Calculated properties

crystal, space group, case, theory, remark, result, measured
ordered ZnS0.2Te0.1Se0.7, P1, near configuration, DFT (LDA), -, theoretical largest gap near E_F 1.000 eV; theoretical E_LUMO − E_HOMO 1.000 eV, -
Sr3NBi, P63/mmc, "P at the N position, 1/6 substitution", DFT-HSE06, -, theoretical largest gap near E_F 0.604 eV; theoretical E_LUMO − E_HOMO 0.604 eV, "undoped Sr3NBi (Pm-3m): band gap 0.89 eV (powder, diffuse reflectance)"
double perovskite Ba2MgMoO6, -, -, DD-RSH-CAM, -, theoretical largest gap near E_F 4.374 eV; theoretical E_LUMO − E_HOMO 4.374 eV, "band gap 2.7 eV (powder, diffuse reflectance)"
Rb2VMnF6, Fm-3m, "Ti substituting for V, 1 in 4", DFT-HSE06, doubtful, theoretical largest gap near E_F 2.071 eV; theoretical E_LUMO − E_HOMO 2.071 eV, -
CsZn4P3, P4/mmm, "Ba at the Cs position, 1/4 substitution", DFT-HSE06, -, theoretical largest gap near E_F 0.337 eV; theoretical E_LUMO − E_HOMO 0.000 eV, -
Zn8NiP15, P1, -, r2SCAN+rVV10, -, theoretical largest gap near E_F 0.283 eV; theoretical E_LUMO − E_HOMO 0.000 eV, -
EuMg2H6, P4/mmm, "Pb at the Mg position, 1/8 substitution", PBEsol+U, -, theoretical largest gap near E_F 0.260 eV; theoretical E_LUMO − E_HOMO 0.260 eV, -
K3TaSe2Po2, Fmm2, "W at the Ta position, 1/4 substitution", DD-RSH-CAM, doubtful, theoretical largest gap near E_F 1.777 eV, -
ordered GaP0.125As0.5Sb0.375, Cm, -, r2SCAN+D3(BJ)-ATM, -, theoretical largest gap near E_F 0.383 eV; theoretical E_LUMO − E_HOMO 0.383 eV, -
zinc-blende GaP, F-43m, "Mo substituting for Ga, 1 in 16", DFT-r2SCAN, -, theoretical largest gap near E_F 0.438 eV; theoretical E_LUMO − E_HOMO 0.000 eV, GaP (F-43m): band gap 2.24 eV (p-type)
Ga6Te5Se, -, "Ge substituting for Ga (site 2 of 6) in a sheet, 1 in 18", DFT-HSE06, -, theoretical largest gap near E_F 1.111 eV; theoretical E_LUMO − E_HOMO 0.000 eV, -
rubidium hydrosulfide, Cmcm, "neutral native S interstitial, 24-atom host supercell", HSEsol, -, theoretical largest gap near E_F 3.696 eV; theoretical E_LUMO − E_HOMO 3.696 eV, -
HgFeC4N4S4, I-4, "B at the C position, 25% B-doped", r2SCAN+rVV10, -, theoretical largest gap near E_F 1.241 eV; theoretical E_LUMO − E_HOMO 1.241 eV, -
CsMgAgSe2, C2/m, "neutral Mg-site vacancy, 30-atom host supercell", DD-PBE0, -, theoretical largest gap near E_F 2.724 eV; theoretical E_LUMO − E_HOMO 2.724 eV, -
LiZrNiIn, F-43m, "Pt substituting for Ni, 1 in 8", DFT-HSE06, -, theoretical largest gap near E_F 0.743 eV; theoretical E_LUMO − E_HOMO 0.743 eV, -
ordered AlTeCl0.5I0.5, Cm, "neutral Te-site vacancy (site 2 of 2), 36-atom host supercell", HSE06+D3(BJ), -, theoretical largest gap near E_F 2.050 eV; theoretical E_LUMO − E_HOMO 2.050 eV, -